DFT results

Cu2CdSiTeSe3 (Cm, No. 8)
functional: r2SCAN
formation energy: -0.40 eV/atom

Ac6OsO12 (R-3, No. 148)
functional: r2SCAN
formation energy: -3.13 eV/atom

TlAlF4 (C2/c)
functional: r2SCAN
formation energy: -3.26 eV/atom

Ca2Cu (Pnma, No. 62)
functional: optB86b-vdW
formation energy: -0.12 eV/atom

NaSrHfTaO6 (Pc, No. 7)
functional: r2SCAN
formation energy: -3.28 eV/atom

Cu3SbS3 (P212121)
functional: r2SCAN
formation energy: -0.27 eV/atom
expt.: Cu3SbS3 (P21/c): formation enthalpy -219 kJ/mol (powder, 298 K, EMF with a Cu+ solid electrolyte)

ZrCo3B2 (P6/mmm)
functional: r²SCAN+rVV10
formation energy: -0.49 eV/atom

Mg3MoO6 (R-3)
functional: HSE06
formation energy: -2.43 eV/atom

Ca(O2)2 (I4/mcm)
functional: r²SCAN+U+rVV10
formation energy: -1.30 eV/atom

ZrMnPt6 (P4/mmm, No. 123)
functional: r2SCAN
formation energy: -0.83 eV/atom

magnesite (MgCO3) (R-3c)
functional: HSE06
formation energy: -2.12 eV/atom
expt.: formation enthalpy -1095.8 kJ/mol (298 K)

ScInS3 (I41/amd, No. 141)
functional: r2SCAN
formation energy: -1.45 eV/atom